monoclinic FePd$_{3}$Si$_{2}$ (space group #11)
functional: PBEsol
modulus of rigidity (G): 47 GPa
elastic modulus: 132 GPa

tetragonal CoPdSe$_{2}$ (space group #131)
functional: PBEsol
modulus of rigidity (G): 10 GPa
elastic modulus: 30 GPa

monoclinic MnV$_{11}$N$_{6}$H$_{2}$ (space group #8)
functional: r2SCAN
modulus of rigidity (G): 148 GPa
elastic modulus: 372 GPa

monoclinic Ni$_{10}$Co$_{7}$Fe$_{6}$Si$_{7}$O$_{40}$ (space group #8)
functional: r2SCAN
modulus of rigidity (G): 86 GPa
elastic modulus: 226 GPa

trigonal Cs$_{20}$P$_{6}$TeCl$_{14}$ (space group #147)
functional: r2SCAN
modulus of rigidity (G): 5 GPa
elastic modulus: 14 GPa

AlB2-type TiB$_{2}$ (space group #191)
functional: r2SCAN
modulus of rigidity (G): 266.4 GPa
elastic modulus: 596 GPa
measured: shear modulus 263 GPa (isotropic average), Young's modulus 560 GPa (ceramic, >95% dense)

monoclinic Ti$_{2}$Si$_{2}$O$_{7}$ (space group #14)
functional: r2SCAN+U
modulus of rigidity (G): 75 GPa
elastic modulus: 195 GPa

orthorhombic CuFeO(AsO$_{4}$) (space group #62)
functional: r2SCAN+U
modulus of rigidity (G): 47 GPa
elastic modulus: 125 GPa

tetragonal KSr$_{2}$Ni$_{2}$O$_{6}$ (space group #139)
functional: r2SCAN+U
modulus of rigidity (G): 44 GPa
elastic modulus: 114 GPa

trigonal BeB$_{2}$C$_{2}$ (space group #164)
functional: r2SCAN
modulus of rigidity (G): 84 GPa
elastic modulus: 204 GPa

V2O5 (space group C2/m)
functional: r2SCAN+rVV10
modulus of rigidity (G): 44 GPa
elastic modulus: 111 GPa

cubic Sb$_{2}$O$_{3}$
functional: r2SCAN+rVV10
modulus of rigidity (G): 18 GPa
elastic modulus: 44 GPa

tetragonal TiMnH (space group #129)
functional: r2SCAN
modulus of rigidity (G): 69 GPa
elastic modulus: 167 GPa

orthorhombic Sr$_{3}$Co$_{2}$Ni$_{4}$P$_{6}$ (space group #71)
functional: r2SCAN
modulus of rigidity (G): 39 GPa
elastic modulus: 102 GPa

monoclinic TiV$_{2}$O$_{6}$ (space group #11)
functional: r2SCAN
modulus of rigidity (G): 121 GPa
elastic modulus: 303 GPa

trigonal BaMnFe$_{4}$O$_{8}$ (space group #159)
functional: r2SCAN+U
modulus of rigidity (G): 53 GPa
elastic modulus: 141 GPa

KNaTc2O6 (space group P4/mmm)
functional: r2SCAN
modulus of rigidity (G): 112 GPa
elastic modulus: 284 GPa

orthorhombic Ra$_{2}$Sn (space group #62)
functional: r2SCAN
modulus of rigidity (G): 11 GPa
elastic modulus: 27 GPa

rhombohedral GeTe (space group #166)
functional: r2SCAN+rVV10
modulus of rigidity (G): 20 GPa
elastic modulus: 49 GPa
measured: GeTe (R3m): shear modulus 23.4 GPa (ultrasonic pulse-echo time of flight); GeTe (rhombohedral, R3m): Young's modulus 58.5 GPa (ceramic, 300 K, derived from ultrasonic sound velocities)

orthorhombic V$_{3}$PdAu$_{2}$ (space group #59)
functional: r2SCAN
modulus of rigidity (G): 55 GPa
elastic modulus: 144 GPa

tetragonal AcNbO$_{4}$ (space group #88)
functional: r2SCAN
modulus of rigidity (G): 36 GPa
elastic modulus: 98 GPa

cubic Sc$_{3}$HfH$_{8}$ (space group #221)
functional: r2SCAN
modulus of rigidity (G): 73 GPa
elastic modulus: 179 GPa

D03 Cu$_{3}$Al
functional: r2SCAN
modulus of rigidity (G): 43 GPa

hexagonal KBa$_{5}$Ni$_{6}$O$_{18}$ (space group #189)
functional: r2SCAN
modulus of rigidity (G): 28 GPa
elastic modulus: 76 GPa

tetragonal Hf$_{2}$Co$_{2}$Al (space group #127)
functional: r2SCAN
modulus of rigidity (G): 64 GPa
elastic modulus: 166 GPa

orthorhombic RuO$_{2}$ (space group #60)
functional: r2SCAN
modulus of rigidity (G): 99 GPa
elastic modulus: 263 GPa

cubic Ag$_{3}$Sn$_{2}$Ge$_{3}$P$_{6}$ (space group #217)
functional: r2SCAN
modulus of rigidity (G): 37 GPa
elastic modulus: 94 GPa

orthorhombic Be$_{3}$SiB$_{2}$ (space group #62)
functional: r2SCAN
modulus of rigidity (G): 183 GPa
elastic modulus: 398 GPa

triclinic Zn$_{7}$Mo$_{6}$O$_{24}$ (space group #2)
functional: r2SCAN+U
modulus of rigidity (G): 22 GPa
elastic modulus: 57 GPa

rhombohedral Fe$_{6}$WO$_{12}$ (space group #148)
functional: r2SCAN
modulus of rigidity (G): 85 GPa
elastic modulus: 225 GPa

triclinic Ca$_{2}$Bi$_{2}$(PO$_{4}$)$_{3}$Cl (space group #1)
functional: r2SCAN+rVV10
modulus of rigidity (G): 33 GPa
elastic modulus: 86 GPa

orthorhombic CsAgI$_{2}$ (space group #36)
functional: r2SCAN
modulus of rigidity (G): 5 GPa
elastic modulus: 14 GPa